First-principles data

When CdTe3 (#140) is calculated with r²SCAN+rVV10, the average volume per atom is 31.2 Å3/atom.
We ran r2SCAN on ZnGa2SiAs4 (#121) and found that its average volume per atom is 22.1 Å3/atom.
When Cu3Mg2SbO6 (#167) is calculated with HSE06, the average volume per atom is 11.9 Å3/atom.
When BaSrSiO3(CN2) (#161) is calculated with PBE0, the average volume per atom is 17.3 Å3/atom.
When CuZn2AlSe4 (#121) is calculated with r2SCAN, the average volume per atom is 22.1 Å3/atom.
When PrBO3 (#11) is calculated with HSE06, the average volume per atom is 12.5 Å3/atom.
We ran r2SCAN on Zr2Ru4SnGe (#166) and found that its average volume per atom is 15.9 Å3/atom.
We ran PBE0 on SrAl4SnTe8 (C2) and found that its average volume per atom is 32.8 Å3/atom.
When Be2Ga4Sn2SiO14 (P21) is calculated with HSE06, the average volume per atom is 10.3 Å3/atom.
We ran r2SCAN on SiOS (#76) and found that its average volume per atom is 18.9 Å3/atom.
We ran r²SCAN+rVV10 on NbS2 (C2/m) and found that its average volume per atom is 19.5 Å3/atom.
We ran optB86b-vdW on Rb4O (#13) and found that its average volume per atom is 51.8 Å3/atom.
When Hf2TiO6 (#60) is calculated with r2SCAN, the average volume per atom is 11.4 Å3/atom.
We ran r²SCAN+U on Fe2TiO5 (#9) and found that its average volume per atom is 10.5 Å3/atom. As measured, Fe2TiO5 (C2/c) has a volume of 10.43 Å³/atom (diffraction).
When Nb4Ga2C (#227) is calculated with r2SCAN, the average volume per atom is 15.2 Å3/atom.
We ran optB86b-vdW on β-As2Te3 (R-3m) and found that its average volume per atom is 28.1 Å3/atom. As measured, As2Te3 (C2/m) has a volume of 28.25 Å³/atom (diffraction).